DFT results

When La2CoO4 (Cmce) is measured, the volume is 13.50 Å³/atom (diffraction). With DFT-PBEsol, we obtain for La$_{2}$CoO$_{4}$ (Cmce, orthorhombic) a V/N of 12.9 Å³ per atom.
With DFT (r2SCAN), we obtain for GaAlP$_{2}$ (C2/m, monoclinic) a V/N of 20.7 Å³ per atom.
With DFT-PBEsol, we obtain for Y$_{4}$AlS$_{3}$ (I4/mmm, tetragonal) a V/N of 21.8 Å³ per atom.
In the lab, UPS (P4/nmm) shows a volume of 19.34 Å³/atom (diffraction). With DFT-PBEsol, we obtain for UPS (P4/nmm, tetragonal) a V/N of 17.8 Å³ per atom.
Calculations on Cr$_{8}$Ru (I4/mmm, tetragonal) (-3% biaxial strain in the (001) plane) with MACE-MPA-0 (machine-learned potential) yield a V/N of 11.6 Å³ per atom.
With DFT (r2SCAN), we obtain for HfRhAgSn (F-43m, cubic) a V/N of 17.9 Å³ per atom.
Calculations on Zr$_{2}$TiSn$_{2}$Se$_{10}$ (P3m1, trigonal) with r2SCAN+D3(BJ) yield a V/N of 25.1 Å³ per atom.
With hybrid DFT (HSE06), we obtain for ScAgHfS$_{4}$ (Imma, orthorhombic) (-2% uniaxial strain along [010]) a V/N of 21.8 Å³ per atom.
With PET-OMat-S (machine-learned potential), we obtain for chalcopyrite copper gallium telluride (-0.5% uniaxial strain along [110]) a V/N of 28.1 Å³ per atom.
Calculations on As$_{4}$Te$_{3}$S$_{3}$ (Cm, monoclinic) (-1.2% biaxial strain in the (001) plane) with HSE06+D3 yield a V/N of 25.0 Å³ per atom.
With r2SCAN+D3(BJ), we obtain for POF (P2$_{1}$, monoclinic) a V/N of 15.5 Å³ per atom.
Calculations on In2BPAs2 (Pm) with PET-OMAD-S (machine-learned potential) yield a V/N of 21.9 Å³ per atom.
With DFT (r2SCAN), we obtain for NbMnPd6 (P4/mmm) a V/N of 15.1 Å³ per atom.
With MACE-MPA-0 (machine-learned potential), we obtain for Ti$_{6}$Ga$_{2}$Se (Fm-3m, cubic) a V/N of 17.9 Å³ per atom.
Experiment gives unstrained Cr2B (I4/mcm) a volume of 9.67 Å³/atom (diffraction). With DFT-PBEsol, we obtain for Cr2B (Fddd) (+3% uniaxial strain along [100]) a V/N of 9.3 Å³ per atom.
Calculations on Fe2InO (I41/amd) with DFT-PBEsol (remark: not the ground state) yield a V/N of 15.3 Å³ per atom.